First-principles data

TaNbSe3 in P21/m, no. 11
functional: PET-MAD-S 1.6 (machine-learned potential)
volume: 20.7 Å³ per atom

LaTaO4 in Cmc21, +3.6% shear strain between [100] and [010]
functional: revPBE
computed band gap: 3.46 eV

ScCuFe2S4 in P4/mmm, no. 123
functional: DFT (PBE)
density of states within about 0.2 eV of the Fermi level: 0.604 states/eV per atom
spin polarisation near the Fermi level: 9.22 %
largest spin moment on one atom: 2.019 μB

LiAu6Cd in P4/mmm, no. 123
functional: DFT-LDA
density of states within about 0.2 eV of the Fermi level: 0.292 states/eV per atom

CoAu6Si in P4/mmm
functional: SevenNet-0 (machine-learned potential)
remark: doubtful: it relaxed to a cell whose proportions differ from the given one's by over 8%
volume: 17.3 Å³ per atom

Li2TaNbO6 in P4/mmm, no. 123
functional: MACE-MPA-0 (machine-learned potential)
energy of formation: -2.60 eV per atom

Y2ScAlO6 in R-3
functional: DFT (PBEsol)
volume: 11.2 Å³ per atom

YSc2InN4 in R-3m, -2.4% uniaxial strain along [0001]
functional: DFT (PBEsol)
lattice constant a: 3.296 Å
lattice constant c: 30.95 Å
density: 5.981 g/cm³
mean distance to the nearest neighbour: 2.275 Å
shortest distance from Y to its first shell of neighbours: 2.362 Å
longest distance from Y to its first shell of neighbours: 2.362 Å

Pb3Zr2TiO9 in Amm2, no. 38, P = 2 GPa
functional: DFT (PBE)
lattice constant a: 4.073 Å
lattice constant b: 17.45 Å
lattice constant c: 5.932 Å
density: 7.845 g/cm³
mean distance to the nearest neighbour: 2.072 Å
shortest distance from O to its first shell of neighbours: 1.857 Å

Si5C3Ge2 in R3m, no. 160
functional: DFT (r2SCAN)
density of states within about 0.2 eV of the Fermi level: 0.136 states/eV per atom

CrPbO4 in Cmmm, no. 65
functional: DFT (PBEsol)
density of states within about 0.2 eV of the Fermi level: 0.421 states/eV per atom
spin polarisation near the Fermi level: 96.53 %
largest spin moment on one atom: 1.990 μB

Cd6S5Se in P3m1, no. 156, biaxial ε_∥ = +0.8%, (10-10) plane
functional: DFT (PBEsol)
volume: 25.3 Å³ per atom

In3ScO6 in R3, no. 146, constrained to the In3GaO6 lattice
functional: DFT (PBE)
mean electron mass: 0.27 electron masses

CuZn2O3 in I-4m2, no. 119
functional: DFT (PBEsol)
net moment: 0.15 μB per atom

BST 50/50 (BaSrTi2O6) in Pmm2, no. 25
functional: hybrid DFT (HSE06)
computed band gap: 3.29 eV
lab value: Ba0.5Sr0.5TiO3 (alloy, Pm-3m): optical gap = 3.05 eV (film, spin-coated at 5500 rpm on Si(100), annealed 850 C, reflectance Tauc plot)

M'-type gadolinium orthotantalate, biaxial ε_∥ = +2%, (001) plane
functional: DFT (PBEsol)
volume: 12.8 Å³ per atom
lab value: unstrained GdTaO4 (P2/c): volume = 12.61 Å³/atom (diffraction)

Ga3Al4As7 in R3m, no. 160, R3m atomic arrangement with 43% mixed pairs
functional: r²SCAN+rVV10
remark: doubtful: it includes the strain energy of another functional's geometry
energy of formation: -0.52 eV per atom

SnSiO4 in P-3m1, no. 164
functional: DFT (r2SCAN)
volume: 21.8 Å³ per atom

Mg2Zn3O5 in Cm, -1.2% biaxial strain in the (001) plane
functional: DFT (r2SCAN)
lattice constant a: 10.54 Å
lattice constant b: 3.194 Å
lattice constant c: 7.910 Å
density: 4.597 g/cm³
mean distance to the nearest neighbour: 1.961 Å
shortest distance from O to its first shell of neighbours: 1.952 Å

Rb2Co3O4 in C2/c, no. 15
functional: PBE+U
net moment: 0.00 μB per atom

AlGaO3 in R32, no. 155
functional: DFT-LDA
mean electron mass: 0.33 electron masses

RuCoP3 in P-4c2
functional: DFT (PBE)
volume: 13.6 Å³ per atom

corundum-type indium sesquioxide in R-3c, no. 167
functional: DFT-LDA
volume: 12.6 Å³ per atom
lab value: volume = 12.61 Å³/atom (diffraction)

dichromium trisulfide (Cr2S3) in R-3, no. 148, uniaxial strain ∥ [0001]: +1.6%
functional: CHGNet 0.3.0 (machine-learned potential)
energy relative to the unstrained cell: 0.654 meV/atom
uniaxial stress, positive in tension: 0.802 GPa